Calculated properties

With DFT-PBE, we obtain for InP an atomic volume of 27 Å3/atom. Experimentally, InP (F-43m) has a volume of 25.41 Å³/atom (diffraction). With MACE-MPA-0 (machine-learned potential), we obtain for PbSnSeTe (space group P4/mmm) (-3% biaxial strain in the (001) plane) an atomic volume of 30 Å3/atom. Calculations on PbSiCSn (space group R3m) with rev-vdW-DF2 yield an atomic volume of 20 Å3/atom. With PET-MAD-S 1.6 (machine-learned potential), we obtain for ordered Sn0.25Si0.75 (space group P3m1) an atomic volume of 24 Å3/atom.